Calculated properties

PBEsol gives CaRh4Ge6 [I-42m] a formation energy from the elements of -0.60 eV/atom.
HSE06+D3 gives Sr2CdAs2 [Cmc21] a calculated minimum direct band gap of 1.40 eV, a calculated energy gap including spin-orbit interaction of 1.33 eV, a crystal density of 5.34 g/cc and an energy relative to the most stable decomposition products of -57 meV/atom.
r2SCAN+rVV10 predicts that a (101)-oriented surface of orthorhombic Cs2WO4 [No. 62] has a surface energy of 0.31 J/m².
G0W0 with spin-orbit coupling predicts that rhombohedral Bi2MgSnO6 [No. 146] has a calculated bandgap of 4.11 eV.
r2SCAN gives monoclinic Ba3V4O13 [No. 15] a formation energy from the elements of -2.96 eV/atom.
PET-OMat scaled to r2SCAN, in a cluster expansion on structures that the potential relaxed and DFT didn't gives hexagonal TbAuCd [No. 189] (pair: Au Cd) (remark: or higher) a complete disordering temperature (MLIP-based cluster expansion, scaled to DFT) of 4000 K.
r2SCAN+rVV10, against HSE06's band edges gives an interstitial Zn atom (Zn_i) in monoclinic GaTe an E_C − E_D of 1.01 eV and a trap depth of the deepest defect level, relative to the nearest band edge of 0.67 eV.
Experimentally, Li2TiTeO6 (Pnn2) has a band gap of 3.67 eV. HSE06 predicts that orthorhombic Li2TiTeO6 [No. 34] has a calculated minimum direct band gap of 4.25 eV.